DFT results

The (311) surface plane of MgCu$_{2}$ Laves phase was studied in r²SCAN (remark: on (311), O next to Cu and Mg, H to Cu), where its DFT-r2SCAN energy of side-by-side H$_{2}$O dissociation products equals -1.94 eV.

Within r2SCAN+rVV10, harmonic, YPd$_{3}$Al$_{2}$ (P6$_{3}$/mmc) is found to have a r2SCAN-calculated lowest optical vibrational frequency at Γ (minus sign for imaginary modes) of 67 cm⁻¹, a highest Γ-point phonon frequency without LO-TO splitting (r2SCAN) of 297 cm⁻¹, a r2SCAN frequency of the softest cell-doubling mode (imaginary shown as negative) of 36 cm⁻¹, a r²SCAN minimum phonon frequency (negative if imaginary, otherwise set to 0) of 0 cm⁻¹, an ω$_{max}$ (r2SCAN) of 307 cm⁻¹ and a r²SCAN mean phonon frequency of 176 cm⁻¹.

Pb$_{15}$ZnZr$_{16}$O$_{48}$ (Imm2) was studied in HSE06, where its E$_{form}$ equals -2.5 eV/atom.

SrCu$_{23}$O$_{24}$ (P$\bar{1}$) was studied in r2SCAN+U, where its mean atomic volume equals 11 Å³/atom.

Ca2Pt2Ga (C2/c) was studied in r²SCAN, where its G-modulus equals 37 GPa and its Young's modulus E equals 97 GPa.

Within r²SCAN, Li2CuP (P63/mmc) is found to have a G-modulus of 50 GPa and a Young's modulus E of 119 GPa.

Experiment gives Ga4GeO8 (C2/m) a volume of 10.84 Å³/atom (diffraction). α-Ga$_{4}$GeO$_{8}$ was studied in r²SCAN, where its mean atomic volume equals 11 Å³/atom.

La$_{2}$SnO$_{5}$ (Pnma) was studied in evGW0, where its calculated band gap equals 5.1 eV.

Within r²SCAN, ReSi (P213) is found to have a mean formation energy of a set of vacancies of 1.51 eV.

Within r2SCAN+rVV10, TiGe (P2$_{1}$3) is found to have an E$_{form}$ of -0.5 eV/atom.

Within r²SCAN, a dilute Ag solute in β-ZrSi (Cmcm) is found to have an E$_{sol}$(Ag_Zr) of 1.69 eV, a heat of solution of silver on the zirconium sublattice at the solubility limit of 1.69 eV, a relaxation volume of Ag on the Zr site of 0.6 Å^3 and an Ag_Zr–vacancy binding energy of 0.35 eV.

A neutral N vacancy (V$_{\mathrm{N}}$) in YHfZr$_{2}$N$_{4}$ (Cmmm) (N-rich growth conditions) was studied in r²SCAN, where its defect formation enthalpy ΔH$_{f}$ equals 3.8 eV.

Within r2SCAN+rVV10, Sr$_{2}$CdAs$_{2}$ (Cmc2$_{1}$) is found to have a magnetization M of 0.0 Bohr magnetons per atom.

Within r2SCAN+rVV10, C$_{4}$O$_{2}$N$_{10}$ (P2$_{1}$2$_{1}$2$_{1}$) is found to have a G-modulus of 7 GPa and a Young's modulus E of 19 GPa.

Within the study of adsorption in HSE06 (starting from r2SCAN+rVV10's structures), the (001) surface of Rb4AuS (P4/nmm) (slab: large) is found to have a CO adsorption energy (HSE06) of 0.11 eV.

Ba$_{6}$BiP$_{3}$ (P2$_{1}$/m) was studied in HSE06, where its magnetization M equals 0.0 Bohr magnetons per atom.

Within r²SCAN, the (113) surface of CaPd6Bi (P4/mmm) is found to have a work function φ of 4.1 eV.

In the lab, ZnGa2Se4 (I-42m) shows a band gap of 2.32 eV (defective stannite, single crystal, 298 K, optical absorption). defect stannite ZnGa$_{2}$Se$_{4}$ (I$\bar{4}$2m) was studied in DD-RSH-CAM with spin-orbit coupling, where its calculated band gap equals 2.4 eV.

FeCo$_{3}$Ni$_{3}$ (R3m) was studied in r²SCAN, where its density ρ equals 8.98 g/cc, its energy above the convex hull of competing phases equals 85 meV atom⁻¹, its cohesive energy E$_{c}$ equals 4.68 eV/atom and its density of states at the Fermi level equals 0.79 per eV per atom.

Within r²SCAN, Pt$_{5}$Ge$_{2}$ (P6$_{3}$cm) is found to have a density ρ of 16.12 g/cc, an energy above the convex hull of competing phases of 203 meV atom⁻¹, a cohesive energy E$_{c}$ of 5.33 eV/atom and a density of states at the Fermi level of 0.45 per eV per atom.

Within r2SCAN+rVV10, the (11$\bar{2}$0) surface plane of K$_{4}$CaBr$_{6}$ (R$\bar{3}$c) is found to have a specific surface energy of 0.2 J m⁻².

ZnAlAsSe (R3m) was studied in r2SCANh, where its E$_{form}$ equals -0.8 eV/atom.

Within GGA-PBEsol, the (105) surface of Nb5V2 (I4/mmm) is found to have a specific surface energy of 2.3 J m⁻².

Experimentally, FeVO4 (P-1) has a formation enthalpy of -277.72 kcal/mol, or -2.0072 eV/atom (298 K). triclinic FeVO4 (P-1) was studied in r2SCAN+U, where its E$_{form}$ equals -2.1 eV/atom.